Computed values

## ZrNbO4 in C2/m, (001) surface, 6.4 Å film
HSE06 results
remark: doubtful: it includes the strain energy of another functional's geometry
surface energy: 1.06 J/m2

## (001) monoclinic indium oxide surface in C2/m, 6.6-Å-thick slab
PBEsol results
surface energy: 0.82 J/m2

## tetragonal NiIn₆ in P4/mmm
PBEsol+DMFT results
calculated band gap: 0.00 eV

## Zr3CoPtNiAl3 in P3, neutral Co interstitial, 27-atom cell
HSE06 results
remark: doubtful: the average over energy may be far from the value at the Fermi level itself, and can even change the other way
density of states within about 0.4 eV of the Fermi level: 0.338 states/eV per atom

## tetragonal Ir₂CoNi in I4/mmm, Zn-for-Co substitution (Zn_{Co}), 11.1% Zn doping
N12 results
remark: doubtful
net spin moment of the cell: 0.140 μB

## tetragonal Au₄Ag₃Al in P4/mmm, neutral Al-on-Au antisite (Al_{Au}) (12-fold site), 32-site supercell, all Δμ = 0 relative to the elemental phases
AM05 results
remark: doubtful: it includes the strain energy of another functional's geometry
formation energy: -0.33 eV

## (101) tetragonal V₈Mo surface in I4/mmm, 11.3-Å-thick slab
r2SCAN+SOC results
density of states within about 0.2 eV of the Fermi level: 1.274 states/eV per atom

## orthorhombic MgYRh in Pnma
r2SCAN results
density of states within about 0.4 eV of the Fermi level: 0.502 states/eV per atom

## tetragonal SrMg₄Pd₂ in P4₂/mnm, neutral Mg-on-Pd antisite (Mg_{Pd}), 28-site supercell, all Δμ = 0 relative to the elemental phases
HSE06 results
remark: doubtful: it includes the strain energy of another functional's geometry
formation energy: 2.21 eV

## (001) orthorhombic Sr₂Au surface in Pnnm, 4.5-Å-thick slab
HSE06 results
remark: doubtful: it includes the strain energy of another functional's geometry
surface energy: 0.51 J/m2

## (100) monoclinic PdAgF₄ surface in C2/m, 10.7-Å-thick slab
HSE06 results
remark: doubtful: it includes the strain energy of another functional's geometry
surface energy: 0.04 J/m2

## gamma-silicon nitride
HSE06 results
calculated widest gap near the Fermi level: 4.756 eV
calculated gap between filled and empty levels: 4.756 eV
lab value: band gap = 4.85 eV (powder, soft X-ray emission and absorption)